{"compound": "InAl3N4", "space_group": "P21", "method": "r2SCAN", "enthalpy of formation [eV atom⁻¹]": -1.23}
{"compound": "Al6CrFeHf3Zr", "space_group": "P3m1", "method": "r2SCAN", "enthalpy of formation [eV atom⁻¹]": -0.45}
{"compound": "Ag2Ba2Te5W", "space_group": "P1", "method": "r2SCAN", "enthalpy of formation [eV atom⁻¹]": -0.87}
{"compound": "Ni3Fe3O8", "space_group": "R-3m", "method": "r2SCAN", "enthalpy of formation [eV atom⁻¹]": -1.47}
{"compound": "Cr2LaSi2", "space_group": "I4/mmm", "method": "r2SCAN", "enthalpy of formation [eV atom⁻¹]": -0.53}
{"compound": "NbPdZn2", "space_group": "Fm-3m", "method": "r2SCAN", "enthalpy of formation [eV atom⁻¹]": -0.14}
{"compound": "Ag12PdAu3Te6Cl2", "space_group": "R32", "method": "r2SCAN+rVV10", "enthalpy of formation [eV atom⁻¹]": -0.10}
{"compound": "As4Ca3Ga3", "space_group": "C2/m", "method": "r2SCAN", "enthalpy of formation [eV atom⁻¹]": -0.86}
{"compound": "Co2MnW", "space_group": "F-43m", "method": "r2SCAN", "enthalpy of formation [eV atom⁻¹]": 0.19}
{"compound": "CoRh2Sb3", "space_group": "Pnma", "system": "treated as non-magnetic", "method": "r2SCAN+rVV10", "enthalpy of formation [eV atom⁻¹]": -0.34}
{"compound": "C2Ga2Mg", "space_group": "P-6", "method": "r2SCAN", "enthalpy of formation [eV atom⁻¹]": -0.05}
{"compound": "Ba6Lu6O42Rb8SnTe7", "space_group": "R-3", "method": "r2SCAN", "enthalpy of formation [eV atom⁻¹]": -2.37}
{"compound": "niobium monoselenide (NbSe)", "space_group": "C2/m", "method": "r2SCAN+rVV10", "enthalpy of formation [eV atom⁻¹]": -0.86}
{"compound": "CrP4Zn3", "space_group": "R-3m", "method": "r2SCAN+rVV10", "enthalpy of formation [eV atom⁻¹]": -0.18}
{"compound": "NbRu3SnSb3", "space_group": "R3", "method": "r2SCAN+rVV10", "enthalpy of formation [eV atom⁻¹]": -0.01}
{"compound": "GeMoSe5", "space_group": "P1", "method": "r2SCAN+rVV10", "enthalpy of formation [eV atom⁻¹]": -0.40}
{"compound": "Co7NiSi16", "space_group": "Fm-3m", "method": "r2SCAN", "enthalpy of formation [eV atom⁻¹]": -0.41}
{"compound": "In3O4", "space_group": "P-1", "method": "r2SCAN", "enthalpy of formation [eV atom⁻¹]": -1.69}
{"compound": "ferric fluoride (FeF3)", "space_group": "P6322", "method": "r2SCAN+U", "enthalpy of formation [eV atom⁻¹]": -2.62, "measured": "FeF3 (R-3c): formation enthalpy -1020 kJ/mol"}
{"compound": "Ni3P3V", "space_group": "P21/m", "method": "r2SCAN+rVV10", "enthalpy of formation [eV atom⁻¹]": -0.53}
{"compound": "3R-gallium monoselenide", "method": "r2SCAN+rVV10", "enthalpy of formation [eV atom⁻¹]": -0.68, "measured": "GaSe (P-6m2): formation enthalpy -159 kJ/mol (298 K)"}
{"compound": "Ti3Mo", "space_group": "Immm", "method": "r2SCAN", "enthalpy of formation [eV atom⁻¹]": -0.05}
{"compound": "Ti2Zn3Si", "space_group": "Fmmm", "method": "r2SCAN", "enthalpy of formation [eV atom⁻¹]": -0.39}
{"compound": "V3O4", "space_group": "P-1", "method": "r2SCAN+U", "enthalpy of formation [eV atom⁻¹]": -2.39}